Calculated properties

GGA-PBEsol run on WVC2 (Amm2) finished: resistivity at 300 K = 38.2 μΩ cm
r²SCAN run on BeAg2SnS4 (I-42m) finished: energy of formation = -0.53 eV per atom
B3PW91 run on K2Tl3InBr6 (C2), +1.5% biaxial strain parallel to (001) finished: calculated smallest direct gap = 3.745 eV
GGA-PBEsol run on YNb3Al8 (R3m) finished: resistivity at 300 K = 67.5 μΩ cm
PET-OMat-S (machine-learned potential) run on Ir2Cu2Pd (R-3m) finished: lowest optical phonon at the zone centre (negative if imaginary) = 55.35 cm⁻¹
LDA run on Sc6Sb2PS3 (C2/m), fixed Sc6As2PS3 cell finished: density of states within about 0.4 eV of the Fermi level = 0.384 states/eV per atom
GGA-PBEsol run on K2Cd2OSe2 (C2/m), +1.5% biaxial strain parallel to (010) (remark: without LO-TO splitting) finished: top optical phonon = 550 cm⁻¹
GGA-PBEsol run on Sc2RuNi (P4/mmm) (remark: doubtful) finished: density of states within about 0.2 eV of the Fermi level = 0.413 states/eV per atom, mean Fermi velocity = 3.862 10⁵ m/s
rMS-RPBEl run on In2Ga2SSe3 (Cm) (remark: doubtful: it includes the strain energy of another functional's geometry) finished: energy of formation = -0.48 eV per atom
PET-OMAD-S (machine-learned potential) run on LaScZn2 (Fm-3m) finished: longitudinal speed of sound in a polycrystal = 3.802 km/s, transverse speed of sound in a polycrystal = 1.810 km/s, elastic Debye temperature = 217.2 K
SCAN run on La2PtSi3 (C2) finished: calculated band gap = 0.00 eV
HSE06 run on V3Mo5 (P4/mmm) finished: bulk modulus = 262 GPa
PET-OMAD-S (machine-learned potential) run on Mg3HgTe4 (P-43m) finished: bulk modulus = 39 GPa
ωB97X run on 4H-SiC, +1.6% [11-20] uniaxial strain finished: calculated band gap = 8.07 eV [experiment: unstrained SiC (4H, P63mc): band gap 3.26 eV (below 5 K)]
GGA-PBEsol run on B4P2AsSb (R3m) finished: lowest optical phonon at the zone centre (negative if imaginary) = 95.48 cm⁻¹
HSE06 run on TaNiTi2 (P4/mmm) finished: bulk modulus = 169 GPa
mBEEF run on MoZnAl2 (I-4m2) finished: calculated band gap = 0.00 eV
optB88-vdW run on Hf4NbVC6 (C2/m) finished: calculated band gap = 0.00 eV
LDA run on SrMg4Sc (F-43m), +0.8% [110] uniaxial strain finished: calculated band gap = 0.00 eV
GGA-PBEsol run on Sc2NiAl (P4/mmm) finished: lowest optical phonon at the zone centre (negative if imaginary) = 118.0 cm⁻¹
GGA-PBEsol run on Ba2LaRuO6 (R-3), +2% [11-20] uniaxial strain (remark: not the ground state) finished: largest spin moment on one atom = 1.664 μB, energy relative to the unstrained cell = 1.874 meV/atom, uniaxial stress, positive in tension = 2.250 GPa [experiment: unstrained Ba2LaRuO6 (P-1): ordered moment 1.96 μB (powder, for Ru, neutron diffraction)]
r²SCAN run on cubic Laves phase TiCo2, +3% biaxial strain parallel to (110), zero out-of-plane strain finished: mean distance to the nearest neighbour = 2.483 Å, shortest distance from Ti to its first shell of neighbours = 2.747 Å, longest distance from Ti to its first shell of neighbours = 2.922 Å
r²SCAN run on Hf3TaPd2 (P4mm) finished: energy of formation = -0.41 eV per atom
GGA-PBEsol run on Fr4AuBr3 (Cmmm) finished: bulk modulus = 12 GPa